Calculated properties

According to r²SCAN+rVV10, As3 Bi1 Ca4 Sr12 Te10 [Pm, monoclinic] has a mean atomic volume of 35.5 A^3/atom.
According to HSE06 hybrid DFT, Al8 Ga3 Ir1 O18 [P2_1/m, monoclinic] has a mean atomic volume of 9.8 A^3/atom.
According to r2SCAN meta-GGA, B20 Hf8 Mo4 Sc1 Sn3 [P-3m1, trigonal] has a mean atomic volume of 11.5 A^3/atom.
According to r2SCAN meta-GGA, technetium mononitride [Pm-3m, cubic] has a mean atomic volume of 10.8 A^3/atom.
At the r2SCAN meta-GGA level, Ba3SiTeSe4 [P4/ncc] shows a mean atomic volume of 32.8 A^3/atom.
At the HSE06 hybrid DFT level, Nd2 O12 Te3 [P-3m1, trigonal] shows a mean atomic volume of 16.4 A^3/atom.
At the r²SCAN+rVV10 level, K2PbCdSe4 [I-42m] shows a mean atomic volume of 28.3 A^3/atom.
According to r2SCAN meta-GGA, Sc3 Se2 Si1 [C2/c, monoclinic] has a mean atomic volume of 20.5 A^3/atom.
At the r²SCANh level, As1 Ni1 Sc1 [F-43m, cubic] shows a mean atomic volume of 16.1 A^3/atom.
At the r²SCAN+rVV10 level, Cs2 Mg1 S3 [P-1, triclinic] (non-spin-polarized) shows a mean atomic volume of 32.0 A^3/atom.
At the r²SCAN+rVV10 level, CdTe2 [Pa-3] shows a mean atomic volume of 30.8 A^3/atom.
According to B3LYP, Be8 Ge15 N32 W1 Zn8 [P-4, tetragonal] has a mean atomic volume of 10.6 A^3/atom.
According to r2SCAN meta-GGA, Ir2 Mn1 [Cmcm, orthorhombic] has a mean atomic volume of 13.8 A^3/atom.
At the r²SCAN+U+rVV10 level, Co2 O12 Si4 Ti1 [P-1, triclinic] shows a mean atomic volume of 11.8 A^3/atom.
At the r2SCAN meta-GGA level, CsTb7Ni4Cu12Si14Bi2 [P4/mmm] shows a mean atomic volume of 17.1 A^3/atom.
At the rev-vdW-DF2 level, As2 Ge3 Te6 [C2/m, monoclinic] shows a mean atomic volume of 28.0 A^3/atom.
According to HSE06 hybrid DFT, F1 O12 Y3 Zr4 [R3, rhombohedral] has a mean atomic volume of 12.2 A^3/atom.
According to HSE06 hybrid DFT, In3AlAs4 [P-43m] has a mean atomic volume of 26.9 A^3/atom.
At the r²SCAN+rVV10 level, KLa3Te4 [I4/mmm] shows a mean atomic volume of 34.8 A^3/atom.
According to r2SCAN meta-GGA, Be2 Ca1 N2 [I4/mcm, tetragonal] has a mean atomic volume of 10.6 A^3/atom.
According to r2SCAN meta-GGA, Ca5 Pt3 [P6_3/mcm, hexagonal] has a mean atomic volume of 24.9 A^3/atom.
According to r2SCAN meta-GGA, Cr1 Na2 O3 [Cc, monoclinic] has a mean atomic volume of 12.8 A^3/atom.
At the r²SCAN+rVV10 level, Na2 O7 Sn2 Zr1 [P-1, triclinic] shows a mean atomic volume of 14.0 A^3/atom.
In experiments on LiBO2 (P21/c), the volume is 9.26 Å³/atom (diffraction). According to r2SCAN meta-GGA, LiBO2 [I-42d] has a mean atomic volume of 7.1 A^3/atom.